Simulation summary

PET-MAD-S 1.6 (machine-learned potential) gives Ti1 V1 Zn6 (P4/mmm) a lowest optical phonon at the zone centre (negative if imaginary) of 111.8 cm⁻¹.
DFT-LDA gives Se4 Sn1 Zr1 (P-4m2) a density of states within about 0.2 eV of the Fermi level of 0.200 states/eV per atom.
In the lab, InAs (F-43m) shows a Poisson's ratio of 0.282 (isotropic average of measured elastic constants), a Knoop hardness of 380 kgf/mm² (25 g load, orientation-dependent), a longitudinal speed of sound of 4.2 km/s and a transverse speed of sound of 2.35 km/s. In the lab, InAs (sphalerite, F-43m) shows a Debye temperature of 249 K. GGA-PBE gives wurtzite InAs (P63mc) an elastic constant C44 of 20.37 GPa, a Poisson's ratio (Hill average) of 0.285, a Vickers hardness (empirical estimate) of 3.680 GPa, a longitudinal speed of sound in a polycrystal of 3.901 km/s, a transverse speed of sound in a polycrystal of 2.141 km/s and an elastic Debye temperature of 229.6 K.
PBE+D3(BJ) gives Mo2 Nb1 Re1 S8 (P-6m2) ((0001)-plane biaxial strain: -1%) a lattice constant a of 3.171 Å, a lattice constant c of 23.80 Å, a density of 5.829 g/cm³, a mean distance to the nearest neighbour of 2.408 Å, a shortest distance from Re to its first shell of neighbours of 2.387 Å and a longest distance from Re to its first shell of neighbours of 2.387 Å.
PBE+D3(BJ) predicts that 2H-WSSe (P63mc) has a volume of 18.6 Å³ per atom.
SevenNet-0 (machine-learned potential) predicts that KGeI2Br (P4/mmm) has a lowest optical phonon at the zone centre (negative if imaginary) of -126.9 cm⁻¹.
When Au2 Mn1 (I4/mmm) is measured, the saturation moment per atom is 1.16 μB (in a saturating field, field-induced ferromagnetic state, above 20 kOe). optB88-vdW gives Au2 Mn1 (I4/mmm) a magnetic moment of 1.35 μB per atom.
GW (G₀W₀@PBE) predicts that C1 F1 Na1 O3 Zn1 (P-6m2) has a calculated band gap of 4.54 eV.
GGA-PBE gives ordered WGe0.6Si1.4 (Fmm2) ((001)-plane biaxial strain: +2.25%) a density of states within about 0.4 eV of the Fermi level of 0.173 states/eV per atom, an energy relative to the unstrained cell of 19.49 meV/atom and a mean in-plane stress, positive in tension of 9.502 GPa.
In experiments on CdS (P63mc), the band gap is 2.42 eV. HSE predicts that rock-salt CdS (Fm-3m) has a calculated band gap of 1.22 eV.
PBE+D3(BJ) predicts that Au1 Mg1 Sn1 (F-43m) (lattice fixed to that of MgCuSn) has an elastic constant C44 of 43.39 GPa, a Poisson's ratio (Hill average) of 0.370, a longitudinal speed of sound in a polycrystal of 4.383 km/s, a transverse speed of sound in a polycrystal of 1.990 km/s and an elastic Debye temperature of 246.4 K.
GGA-PBE gives a sheet of InSe (+1% biaxial strain in its plane) an electron affinity of 4.66 eV.
WC gives Hf1 N6 Ti3 Zr2 (Cm) (remark: doubtful: it includes the strain energy of another functional's geometry) a formation energy of -1.89 eV per atom.
Measurements on RbI (rocksalt, Fm-3m) at ambient pressure find a band gap of 6.1 eV. GGA-PBE gives rock-salt RbI (under 1 GPa pressure) a calculated smallest direct gap of 3.951 eV.
PW91 gives Co3 Fe2 Pt3 (P4mm) a density of states within about 0.2 eV of the Fermi level of 0.817 states/eV per atom, a spin polarisation near the Fermi level of -34.73 % and a largest spin moment on one atom of 2.913 μB.
GGA-PBEsol gives ordered Si0.25Ge0.75C (P-43m) a hole mass (harmonic mean over directions) of 0.465 m_e.